Task: estimate the r2SCAN result for L10 PdZn.
Answer: V/N 14 Å³/atom
Measurements on it find a volume of 14.06 Å³/atom (diffraction).

Task: estimate the PBEsol result for Ba₃HfTiO₇ [I4mm] (remark: doubtful).
Answer: direction-averaged hole mass mh (harmonic mean) 5.091 m_e

Q: What does PET-OMat-S (machine-learned potential) give for Ru₅Mo₃ [R32]?
A: The lowest Γ-point phonon frequency excluding acoustic modes (imaginary reported as negative) is 89.91 cm-1.

Task: estimate the MACE-MPA-0 (machine-learned potential) result for Rb₄CoAuC₄ [P3̄m1].
Answer: elastic stiffness constant C44 6.26 GPa

Q: What does r2SCAN+rVV10 give for NiPS3 [C2/m]?
A: The V/N is 18 Å³/atom.

Q: What does PBE+U give for MnBiBO₄ [Cmce]?
A: The lattice parameter a is 11.86 Å, the b-axis length is 10.53 Å and the unit-cell edge length c is 6.652 Å.

Q: What does r2SCAN give for tetragonal HfO₂ (+2% biaxial strain in the (001) plane)?
A: The V/N is 11 Å³/atom.
In the lab, unstrained HfO2 (P21/c) shows a volume of 11.53 Å³/atom (diffraction).

Q: What does rigid-ion Morse (force field) give for ordered Mg₀.₅Zn₀.₅O [R3̄m]?
A: The total energy with respect to the Cm structure is -95.54 meV per atom.

Q: What does PBE+D3(BJ) give for AlCl3 [C2/m]?
A: The static dielectric constant κ is 6.

Task: estimate the MACE-MPA-0 (machine-learned potential) result for CoNi₂Si₆ [Immm] (+3% uniaxial strain along [100]).
Answer: strain-induced change in total energy 6.192 meV per atom and uniaxial stress (tension positive) 4.982 GPa

Task: estimate the r2SCAN result for GaBiO₄ [P3₁21] (-3% biaxial strain in the (0001) plane).
Answer: electron band mass 0.39 m_e

Q: What does PBE give for VMnAs [P4/nmm] (+2.25% biaxial strain in the (100) plane, other dimensions held)?
A: The net magnetic moment μ is 0.9 Bohr magnetons per atom.